Simulation summary

Within PET-OMat-S (machine-learned potential), the YZrCo₂(110) surface (P4/mmm, No. 123) (t_film = 4.5 Å) is found to have a surface formation energy of 1.16 J/m2.

Within GGA-PBEsol, silicon incorporated on the gallium sublattice (SiGa) (5-fold site) in TbGa₆ (P4/nbm, No. 125) (1/24 substitution) is found to have a substitutional energy of 0.18 eV.

Within GGA-PBEsol, the WMo₁₀(100) surface (C2/m, No. 12) (t_film = 14.3 Å) is found to have a calculated energy gap of 0.00 eV.

Within HISS+SOC, the (010) surface of CsSnF3 (Pnma) (9.0 Å film) is found to have an EA of 0.97 eV.

Within GGA-PBEsol, Nb2IrPdSi2 (Pmc21) is found to have a DOS within ~0.4 eV of E_F of 0.498 states/eV per atom, a G_H of 115.6 GPa, a Young's modulus (Voigt–Reuss–Hill average) of 298.4 GPa, a Hill-averaged Poisson ratio of 0.291, a polycrystalline longitudinal sound velocity of 6.208 km/s and a S-wave velocity of the polycrystalline material of 3.369 km/s.

Within HSE, BiSb₃Te₆ (P2₁/m, No. 11) is found to have a calculated energy gap of 0.54 eV. As measured, BiSb3Te6 (alloy, R-3m) has a band gap of 0.17 eV (FTIR absorption edge).

HfZr5GaBi2 (Amm2) was studied in PET-OMAD-S (machine-learned potential), where its K_0 equals 101 GPa.

Within r²SCAN, a neutral missing nitrogen atom (VN) (site 2 of 2) in Al₂NP (P3m1, No. 156) (32-site supercell) (remark: doubtful) is found to have a total spin magnetic moment of the cell of 1 μ_B.

Cs5AgBr4 (I4/mmm) was studied in GGA-PBEsol, where its K_0 equals 11 GPa.

Within r²SCAN, Sr₄SiGeF₁₆ (C2/m, No. 12) is found to have an electron band mass of 0.79 m0.

Within LDA, Se substituting for Te in a sheet of GeTe (6.25% Se) is found to have an E_vac − E_VBM of 5.46 eV.

Within r2SCAN+SOC, cobalt incorporated on the platinum sublattice (CoPt) in HfPtGe (P31m, No. 157) (1/9 substitution) (remark: doubtful: the cells may differ in a second way, such as a distortion that only some of them made, so their differences needn't come from the stated change) is found to have a DOS within ~0.4 eV of E_F of 0.376 states/eV per atom.

the AgCuAu₂Sn₂(010) surface (Cmme, No. 67) (t_film = 13.3 Å) was studied in r²SCAN, where its workfunction equals 4.58 eV.

A neutral missing cobalt atom (VCo) in FeCo₂S₄ (I4₁/amd, No. 141) (vs. pure elements, 28 atoms/cell) was studied in r²SCAN, where its defect formation energy equals 1.70 eV.

Within r2SCAN+D3(BJ), a nanosheet of TaWS₃Te (Cm, No. 8) (1L) is found to have a calculated energy gap of 0.00 eV.

the Hf₄GePN₂(112̄0) surface (P6̄m2, No. 187) (t_film = 8.2 Å) was studied in HSE, where its workfunction equals 3.53 eV.

Rb₂Au₂SeTe (Amm2, No. 38) was studied in r²SCAN, where its E_form equals -0.82 eV atom⁻¹.

Within GGA-PBEsol, barium incorporated on the lanthanum sublattice (BaLa) in Mg₉LaY₂ (R3̄m, No. 166) (1/4 substitution) is found to have a substitutional energy of -0.05 eV.

Hf₃ZrTi₂S₄Se₈ (P1, No. 1) was studied in r2SCAN+D3(BJ), where its volumetric mass density equals 5.870 g/cm^3, its a equals 7.063 Å, its unit cell dimension b equals 7.065 Å, its c lattice constant equals 9.669 Å, its Hf–neighbour distance averaged over the 6 closest atoms equals 2.595 Å and its Zr–neighbour distance averaged over the 6 closest atoms equals 2.615 Å.

Within LDA, PtPdNi2Si2 (P4mm) is found to have a DOS within ~0.4 eV of E_F of 0.181 states/eV per atom.

Within LDA, Ca₂CdSbBr₃ (P4/mmm, No. 123) is found to have an average volume per atom of 29.1 A^3/atom.

Cl substituting for Se in Ca4N2Se (Cmcm) (1 in 4) was studied in r²SCAN, where its total spin magnetic moment of the cell equals 0.927 μ_B and its largest local magnetic moment (spin contribution) equals 0.073 μ_B.

The (001) surface of Au2Al (Pnma) (17.7 Å film) was studied in HSE, where its calculated energy gap equals 0.00 eV. Experimentally, bulk Au2Al (phase not stated) has a band gap of 0 eV (metallic, no gap).

Antimony incorporated on the tin sublattice (SbSn) in NbMoSn₄ (I4/mcm, No. 140) (1/16 substitution) was studied in optB88-vdW, where its DOS within ~0.4 eV of E_F equals 0.598 states/eV per atom.

Within HSEsol, the Hf₆MoAl(100) surface (I4/mmm, No. 139) (t_film = 11.3 Å) is found to have a calculated energy gap of 0.00 eV.

Within HSE, the Zr₄IrPt(101) surface (P4/mcc, No. 124) (t_film = 6.3 Å) is found to have a DOS within ~0.2 eV of E_F of 0.665 states/eV per atom.

In substituting for Mg in MgLaY (I4mm) (1 in 9) was studied in GGA-PBEsol, where its DOS within ~0.4 eV of E_F equals 1.182 states/eV per atom.

Within GGA-PBEsol, arsenic incorporated on the nitrogen sublattice (As_N) (site 3 of 3) in Ti₄VC₂N₃ (R3m, No. 160) (1/12 substitution) is found to have a substitutional energy of 4.24 eV.

the RhAl₈(100) surface (I4/mmm, No. 139) (t_film = 4.2 Å) was studied in WC (remark: doubtful), where its DOS within ~0.2 eV of E_F equals 0.618 states/eV per atom.

the Al₂MoO₆(001) surface (P4₂/mnm, No. 136) (t_film = 17.1 Å) was studied in r2SCAN-L, where its EA equals 3.91 eV.

Neutral antisite bismuth on the palladium sublattice (BiPd) (site 1 of 4) in Hf₂Pd₉Bi (P4/mmm, No. 123) (24-site supercell) was studied in HSE, where its DOS within ~0.4 eV of E_F equals 0.243 states/eV per atom.

Within GGA-PBEsol, the (010) surface of CuSnSbSe3 (P21/m) (10.0 Å film) is found to have a mean nearest-neighbour distance of 2.554 Å, a vertical distance between the film's topmost and bottommost nuclei of 8.801 Å and a min. internuclear distance of 2.333 Å.